zinc-blende BeS (F-43m) by DFT (PBEsol) -> Poisson's ratio (Hill average) 0.223, longitudinal speed of sound in a polycrystal 8.776 km/s, transverse speed of sound in a polycrystal 5.242 km/s, elastic Debye temperature 713.8 K
Mo by DFT (PBEsol) -> Poisson's ratio (Hill average) 0.306, longitudinal speed of sound in a polycrystal 6.570 km/s, transverse speed of sound in a polycrystal 3.476 km/s, elastic Debye temperature 465.4 K; vs experiment: Poisson's ratio = 0.3 (bcc, 298 K), longitudinal speed of sound = 6.25 km/s (polycrystal, 295 K), transverse speed of sound = 3510 m/s, Debye temperature = 450 K (low-temperature value)
KF (Fm-3m) by DFT (PBE) -> Poisson's ratio (Hill average) 0.261, longitudinal speed of sound in a polycrystal 4.634 km/s, transverse speed of sound in a polycrystal 2.636 km/s, elastic Debye temperature 321.8 K; vs experiment: Poisson's ratio = 0.275 (isotropic average of measured elastic constants), longitudinal speed of sound = 4.64 km/s (298 K), transverse speed of sound = 2.549 km/s (rock salt, 300 K, Hill average of single-crystal constants, ultrasonic pulse), Debye temperature = 336 K (calorimetric, low-temperature limit)
antifluorite Li₂Se by DFT-LDA -> Poisson's ratio (Hill average) 0.204, longitudinal speed of sound in a polycrystal 5.025 km/s, transverse speed of sound in a polycrystal 3.063 km/s, elastic Debye temperature 392.2 K
orthorhombic AlInPAs (Pmm2), -1.5% biaxial strain in the (001) plane by DFT (PBEsol) -> Poisson's ratio (Hill average) 0.298, longitudinal speed of sound in a polycrystal 5.277 km/s, transverse speed of sound in a polycrystal 2.832 km/s, elastic Debye temperature 328.0 K
cubic K₂SiF₆ by DFT (PBEsol) -> Poisson's ratio (Hill average) 0.293, longitudinal speed of sound in a polycrystal 3.663 km/s, transverse speed of sound in a polycrystal 1.982 km/s, elastic Debye temperature 269.4 K
rock salt CaS (Fm3̄m) by DFT (PBE) -> Poisson's ratio (Hill average) 0.220, longitudinal speed of sound in a polycrystal 6.532 km/s, transverse speed of sound in a polycrystal 3.913 km/s, elastic Debye temperature 450.9 K
rock salt TiC (Fm3̄m) by r2SCAN meta-GGA -> Poisson's ratio (Hill average) 0.204, longitudinal speed of sound in a polycrystal 10.32 km/s, transverse speed of sound in a polycrystal 6.296 km/s, elastic Debye temperature 955.7 K; vs experiment: Poisson's ratio = 0.19 (ceramic, 298 K, hot-pressed, pulse echo overlap), longitudinal speed of sound = 10.09 km/s (ceramic, 96% dense, pulse-echo ultrasonic), transverse speed of sound = 6.1 km/s (ceramic, 96% dense, pulse-echo ultrasonic), Debye temperature = 845 K (calorimetric)